At the r2SCAN+rVV10 level, a surface O atom (bonded to 4 Al; 2.1 Å below the surface's top heavy atom; one of 21 alike) of F-terminated α-Al2O3(0001) with a bridging F coverage of 15.3 nm⁻² shows a shortest O–Al bond length of 1.84 Å and a longest O-Al bond distance of 2.00 Å.
According to r2SCAN+rVV10, the band of the bend of OH bonded to Hf and Si (one mode per cell) at the reacting site after the step O-H* + HfCl4 → O-HfCl3* + HCl on a-SiO2 (4.1 OH/nm²) (cell covering 1.5 square nanometres) (remark: not checked against measurements; one small patch, and a learned potential made the glass; the product may have lower forms) has an out-of-plane IR intensity per cell of 89 km/mol.
At the r2SCAN+rVV10 level, the reaction C6H5S* + H2O → PhSH + OH* at a full inhibitor layer of benzenethiol (bound by PhSH + NH2* → C6H5S* + NH3; 3.4 per nm²) on amorphous Si3N4 with 4.3×10¹⁴ cm⁻² NH2 and 4.3×10¹⁴ cm⁻² NH (cell footprint 1.16 nm²) (remark: one patch of a glass that a learned potential made; the slab has a lower form) shows a qB(reacting Si, TS) from Bader charge analysis of 3.10 e, a qB(reacting S, TS) from Bader charge analysis of -0.46 e, a qB(reacting O, TS) from Bader charge analysis of -1.34 e and a qB(reacting H, TS) from Bader charge analysis of 0.57 e.
At the r2SCAN+rVV10 level, AlN(10-10), with one OH on each top Al and one H on each top N, after replacing 2.2 OH per nm² by Cl (simulation cell with a 0.93 nm² cross-section parallel to the surface) (remark: from a provisional projection; the starting surface has a lower form) shows a pre-modification mean ICOHP of the back bonds to N that survive, at surface Al that becomes bonded to 1 added Cl of -5.43 eV and a mean ICOHP per intact Al–N back bond in the modified surface, surface Al carrying 1 added Cl of -5.42 eV.
According to DFT (r2SCAN), an O atom (of a hydroxyl; neighbours Ga at 2.02 Å (which has 5 O), In at 2.06 Å (5 O); H at 0.981 Å; 0.98 Å from the defect) at interstitial H (charge +1; as a hydroxyl; nearest metals Ga at 2.5 Å, Ga at 2.6 Å, Zn at 2.6 Å, In at 2.7 Å and Ga at 2.9 Å) in reduced-density amorphous InGaZnO4 (ρ = 5.24 g cm⁻³) (remark: not checked against measurements; a learned potential made the glass; without the cell's charged background, about 0.2 eV higher per unit of positive charge; with the core hole its sign may differ) has an O 1s XPS binding energy shift (initial-state approximation) referenced to the mean of all O sites in the defect-free film of 0.29 eV and an initial-state oxygen 1s core-electron binding energy minus that of the same atom without the defect of 1.09 eV.
At the ωB97X-D3(BJ) level, gaseous CrH2 (name: chromium dihydride) shows a net Hirshfeld charge on the Cr atom of 0.41 e, a charge on each hydrogen atom by Hirshfeld partitioning of -0.20 e, an integrated spin density on the Cr atom (Hirshfeld partitioning) of 4.09 and a Hirshfeld spin population on each H atom of -0.05.
At the DFT (r2SCAN) level, an H on metal at interstitial H (charge -1) in amorphous ternary oxide containing indium and gallium in a mole ratio of 1 to 1 (remark: such values missed their lab check, which had only other elements; a learned potential made the glass; some sites include a lasting rearrangement of the glass; most sites probably have a lower form) shows a magnitude of the ²H NQCC C_Q, 16-site average of 0.070 MHz, a ²H quadrupole coupling e²qQ/h (C_Q), smallest magnitude among 16 sites of 0.041 MHz, an unsigned quadrupolar coupling C_Q of the ²H nucleus, greatest value among 16 sites of 0.105 MHz, a 1σ width of the distribution of ²H quadrupolar coupling (C_Q) magnitudes over 16 sites of 0.020 MHz, a size of the quadrupole coupling C_Q of ²H (mean over the 3 sites where it's bonded to 2 In) of 0.057 MHz and a size of the quadrupole coupling C_Q of ²H (mean over the 8 sites where it's bonded to 1 In and 1 Ga) of 0.081 MHz.
According to r2SCAN ΔSCF on r2SCAN+rVV10 geometries, a surface Pt atom (bonded to 9 Pt; level with the surface's top heavy atom; one of 16 alike) of clean (111) surface of platinum has a Pt 4f7/2 BE (vs. EF, one-point calibration to experiment) of 70.72 eV, a ΔBE(Pt 4f7/2) vs. the substrate peak of -0.34 eV, an initial-state contribution to the Pt 4f7/2 core-level shift relative to the substrate peak of -0.45 eV and a final-state term of ΔEB(Pt 4f7/2) relative to the substrate peak of 0.11 eV.
At the hybrid DFT (HSE06) level, a copper-for-silicon substitution in 4H-carborundum (No. 186) (substitutional site 2b, coordination number 4 with C ligands, mean bond length at the site 1.89 Å) (remark: this method missed its lab check on levels) shows a zero-phonon line (ZPL) for electron capture at q = 0 of 1.86 eV, a reorganisation energy λ for electron capture by a centre of charge 0 of 0.26 eV, a mean phonon energy Eph for capture of an electron by the 0 charge state of 80 meV, a lower bound on the Huang–Rhys factor S for electron capture in charge state 0 of 3.3, a classical barrier for nonradiative electron capture in the 0 charge state of 2.42 eV and a peak emission energy Eem for electron capture at charge 0 (if radiative) of 1.59 eV.
According to r2SCAN+rVV10, EtOH adsorbed on bare monoclinic HfO2(-111) (molecular adsorbate, areal density 0.76 nm⁻²) has a Bader net charge on the adsorbed molecule or its fragments of 0.00 e and a vacuum level shift ΔE_vac due to adsorption of -0.48 eV.
At the HSE06 on r2SCAN geometries level, an O atom (bonded to 2 In and 1 Ga at 1.86 to 2.17 Å) in amorphous In-Ga oxide (In:Ga = 1:2) (defect-free, quenched sample 2) (remark: such values missed their lab check; a learned potential made the glass) shows a ¹⁷O QCC (C_Q) of -3.80 MHz.
At the transition-state theory on rev-vdW-DF2//r2SCAN+rVV10 level, the reaction O-H* + TiCl4 → O-TiCl3* + HCl at a full inhibitor layer of butanethiol (bound by BuSH + OH* → C4H9S* + H2O; 2.7 per nm²), less one molecule per cell, on amorphous TiO2 with 4.1 OH per nm² (1.46 nm² cell, gas at 10 Pa) (remark: not checked against measurements; a higher saddle may lie on the way; an unconfirmed saddle; one patch of a glass that a learned potential made; with estimated vibrations) shows a base-10 logarithm of the per-site net rate in s⁻¹ at 150 °C, assuming no competing reactions of 3.4, a base-10 logarithm of the per-site net rate in s⁻¹ at 250 °C, assuming no competing reactions of 4.1 and a base-10 logarithm of the per-site net rate in s⁻¹ at 350 °C, assuming no competing reactions of 3.8.
At the PBEsol on rescaled r2SCAN geometries level, a free-standing 0.99 nm thick (110) film of CuAl2 (I4/mcm) (9 atomic layers, both faces Al-terminated and cut 1.35 Å above the next Al layer, with 4.9 O atoms/nm² adsorbed in an ordered layer on the top face) shows a N(EF) per atom of the conductor of 0.387 states/(eV atom).
At the DFT (r2SCAN) level, TiNi2Cu (Pmmn) (with the a axis shorter than b) shows an a-axis length of 4.190 Å, a lattice parameter b of 5.1359 Å and a length of lattice vector c of 4.3838 Å. Measurements on it find a = 5.067, b = 4.216, c = 4.495 Å (on the paper's own axes).
According to r2SCAN on r2SCAN+rVV10 geometries, a surface Ru atom (bonded to H and 9 Ru, and to Si of the adsorbate; 1.2 Å below the adsorbate-free surface's top heavy atom) beside reacted SiH4 (split into SiH2 (on Ru) and 2 × H (on Ru)) on (2×2)-O_hcp/Ru(0001) at θ_O = 0.25 (surface coverage 0.99 nm⁻²) (remark: other products may be lower) has a ground-state partial charge on Ru from Bader analysis of -0.10 e and a final-state partial charge on Ru from Bader analysis, including the charge of the core hole of -0.39 e.
According to r2SCAN+rVV10//rev-vdW-DF2, the reaction SiBr2N(CH3)2* → SiBrN(CH3)2* + Br* on Si-terminated ZrSi2(021) (axes c < a < b) (remark: not checked against measurements) has a reaction energy with each species adsorbed separately of -0.88 eV.